Calculated properties

| Crystal | Space group | System | experiment | Theory | Result |
|---|---|---|---|---|---|
| wurtzite BP | No. 186 | - | BP (F-43m): volume 11.77 Å³/atom (diffraction) | PBE | volume per atom 12 A^3/atom |
| BaZn<sub>2</sub>Si<sub>2</sub> | No. 139 | - | - | r²SCAN | DOS near E<sub>F</sub> (about ±0.2 eV) 0.159 states/eV per atom |
| Cd3HgS4 | P-4m2 | - | - | PBEsol | m<sub>h</sub>* (harmonic average over directions) 0.192 m_0; G<sub>VRH</sub> 17.09 GPa; polycrystalline Young's modulus (Hill) 46.93 GPa; second-order elastic constant C<sub>11</sub> 90.77 GPa; second-order elastic constant C<sub>12</sub> 38.97 GPa |
| cubic Mg<sub>2</sub>Sn | - | +3% biaxial strain in the (001) plane | - | r²SCAN | DOS near E<sub>F</sub> (about ±0.2 eV) 0.048 states/eV per atom; strain energy 13.22 meV/atom; mean biaxial stress (tension positive) 2.595 GPa |